Simulation summary

crystal & symmetry & system & functional & remark & result & experimental value \\
\hline
Ge2N2O & Cmc21 & (010) surface, 11.6 Å film & HSE06@PBE & - & calculated band-gap energy 3.19 eV & - \\
β-SbO$_{2}$ & C2/c & (001) slab, 6.5 Å thick film & DFT-PBEsol & - & surface energy γ 1.28 J m-2 & - \\
SrCaHgSn & I-4m2 & - & BLYP & - & Γ-point frequency of the computational cell's topmost phonon branch 152.7 cm^-1; ΔE$_{mix}$ vs. Fm-3m Sr$_{2}$HgSn and Fm-3m Ca$_{2}$HgSn 10.77 meV/atom & - \\
MgPb & Pmma & (100) slab, 16.0 Å thick film & DFT-PBEsol & - & WF 3.83 eV & - \\
WMoTe$_{4}$ & Pm & neutral antisite W on the Te sublattice (site 6 of 8), 24-atom supercell, elemental reference states & PET-OMAD-S (machine-learned potential) & doubtful: it includes the strain energy of another functional's geometry & defect formation enthalpy ΔH$_{f}$ 4.01 eV & - \\
TaW$_{2}$MoS$_{8}$ & P1 & - & r²SCAN+rVV10 & doubtful: it includes the strain energy of another functional's geometry & formation enthalpy -1.06 eV atom⁻¹ & - \\
tetradymite-type Bi$_{2}$Se$_{2}$Te & - & atomically thin sheet, 1L & PBE+D3(BJ) & - & electron affinity χ 4.73 eV & - \\
Ru$_{2}$Fe$_{4}$Co$_{5}$Ni & I4/mmm & - & DFT-r2SCAN & doubtful: it includes the strain energy of another functional's geometry & ΔE$_{mix}$ vs. P4/mmm RuFe$_{2}$Ni$_{3}$ and P4/mmm RuFe$_{2}$Co$_{3}$ 142.0 meV/atom & - \\
SnGe7SSe7 & Pm & neutral Ge interstitial, 32-atom cell & LAK & - & calculated energy separation between the highest filled and lowest empty states 0.000 eV & - \\
NaCl & - & slab cut parallel to the (001) plane, about 14 Å thick, with silver in place of the outermost sodium & HSE06@PBE & - & VBM depth below vacuum 6.90 eV & - \\
InAlPSb & P3m1 & neutral antisite Al on the In sublattice, calculated in a cell of 36 atoms & PBE0 & - & calculated maximum bandgap in the neighbourhood of the Fermi energy 1.627 eV; calculated energy separation between the highest filled and lowest empty states 1.627 eV & - \\
GeSb2Se4 & R-3m & neutral Se interstitial, 28-atom cell & BLYP & - & density of states N(E) averaged over approximately E$_{F}$ ± 0.4 eV 0.421 states/eV per atom & - \\
MnBi$_{2}$Se$_{2}$Te$_{2}$ & R-3m & - & DFT-PBE & - & maximum site-projected spin moment 4.228 Bohr magnetons & - \\
CuGaI$_{2}$Br$_{2}$ & C2/m & - & vdW-DF-cx & - & density of states N(E) averaged over approximately E$_{F}$ ± 0.4 eV 0.413 states/eV per atom & - \\
Pd$_{2}$GaSb & - & slab cut parallel to the (100) plane, thickness ≈ 7 Å, indices referred to the ordered cell & DFT-PBEsol & - & lattice parameter along the a axis 5.926 Å; lattice parameter b 6.272 Å; average nearest-neighbour interatomic distance 2.517 Å; out-of-plane distance between the outermost atoms 6.114 Å & - \\
Pb2MoO5 & C2/m & - & DFT-r2SCAN & - & atomic volume 17.2 Å3/atom & volume = 17.19 Å³/atom (293 K, diffraction) \\